First-principles data

cubic KBaP in No. 216; r²SCAN; V/N: 37.2 Å³ per atom
trigonal CsRbAgCuTe2 in No. 156, superlattice, 1/1 stacking; vdW-DF-cx; V/N: 32.8 Å³ per atom
monoclinic Hf2Zr2RuRh3 in No. 8, superlattice, 2/2 stacking; PBEsol; V/N: 17.3 Å³ per atom
tetragonal CrHfCN in No. 119, superlattice, 1/1 stacking; LDA; V/N: 10.0 Å³ per atom
tetragonal CdSiAsP in No. 81, superlattice, 2/2 stacking; SevenNet-l3i5+D3(BJ) (machine-learned potential); V/N: 22.3 Å³ per atom
rhombohedral Cu2CrSbTe4 in No. 166, superlattice, 2/2 stacking; PBEsol; V/N: 29.8 Å³ per atom
tetragonal TaNb3Co4 in No. 107; SevenNet-l3i5 (machine-learned potential) (remark: doubtful: it relaxed to a cell whose proportions differ from the given one's by over 8%); V/N: 14.1 Å³ per atom
monoclinic VWIr4 in No. 13, superlattice, 2/2 stacking; PBEsol; V/N: 14.1 Å³ per atom
cubic KNbO3 in No. 221; SevenNet-0 (machine-learned potential); V/N: 13.4 Å³ per atom [experimental value: KNbO3 (P4mm): volume = 12.98 Å³/atom (diffraction)]
orthorhombic YCoFeSiGe in No. 31, superlattice, 2/2 stacking; PET-OMat-S (machine-learned potential); V/N: 15.4 Å³ per atom
rhombohedral Ba2PtCu in No. 160; r²SCAN; V/N: 37.0 Å³ per atom
tetragonal Tb2CuInC in No. 123; PBEsol; V/N: 18.9 Å³ per atom